{"formula": "Bi2Rh2Sr", "sg": "P2_1/m", "xc": "TM", "density of states within about 0.2 eV of the Fermi energy [states/eV per atom]": 0.630}
{"formula": "K2NaCdF6", "sg": "I4/m", "case": "neutral F vacancy (2-fold site), 30-atom cell, from the pure elements", "xc": "HSE06", "remark": "doubtful: it includes the strain energy of another functional's geometry", "formation energy E_f [eV]": -0.27}
{"formula": "Mn2Fe2Co2GaAl", "sg": "P-4m2", "xc": "r²SCAN", "remark": "doubtful: it relaxed to a cell whose proportions differ from the given one's by over 8%", "density of states within about 0.4 eV of the Fermi energy [states/eV per atom]": 0.743, "spin polarization near EF [%]": -37.42, "highest spin moment of any atom [μ_B]": 3.209}
{"formula": "SnO2", "sg": "P-3m1", "case": "sheet, 2 layers", "xc": "HSE06@PBE", "IP [eV]": 9.59, "experiment": "SnO2 (rutile, P42/mnm): ionisation energy = 8.5 eV"}
{"formula": "YNi4GaAl2", "sg": "R-3m", "xc": "GGA-PBEsol", "lowest zone-centre optic mode frequency (negative when imaginary) [cm-1]": 105.2}
{"formula": "ordered Cd0.25Zn0.75O", "sg": "Pm", "xc": "r²SCAN", "calculated largest spacing between adjacent energy levels near the Fermi level [eV]": 0.711, "calculated E_LUMO − E_HOMO [eV]": 0.711, "experiment": "Cd0.25Zn0.75O (alloy, P63mc): band gap = 2.46 eV (film, near-band-edge luminescence)"}
{"formula": "HfZn2O4", "sg": "C2/m", "xc": "GGA-PBEsol", "directionally averaged hole effective mass (harmonic mean) [mₑ]": 1.036}
{"formula": "NaBC", "sg": "P6_3/mmc", "case": "silicon incorporated on the boron sublattice, 1 in every 18 substituted", "xc": "HSE06", "remark": "doubtful: it includes the strain energy of another functional's geometry", "energy of substitution [eV]": 2.20}
{"formula": "La2Si2O7", "sg": "C2/m", "case": "(110) surface, 11.4 Å film", "xc": "r²SCAN", "IP [eV]": 5.62}
{"formula": "TiZr2N", "sg": "Immm", "xc": "r2SCAN+SOC", "enthalpy of formation [eV per atom]": -1.05}
{"formula": "AuZr3Hf3Sb2", "sg": "P31m", "case": "arsenic incorporated on the antimony sublattice, 1 in every 6 substituted", "xc": "r²SCAN", "density of states within about 0.4 eV of the Fermi energy [states/eV per atom]": 0.578}
{"formula": "Ga3Ti10As3", "sg": "P-62m", "case": "hafnium incorporated on the titanium sublattice (next to 2 As, 3 Ga and 10 Ti), 1 in every 20 substituted", "xc": "r²SCAN", "a-axis length [Å]": 7.556, "c [Å]": 5.202, "mean distance between the dopant and its 15 nearest neighbours [Å]": 3.066, "per-atom volume change ΔV/V0 [%]": 0.824}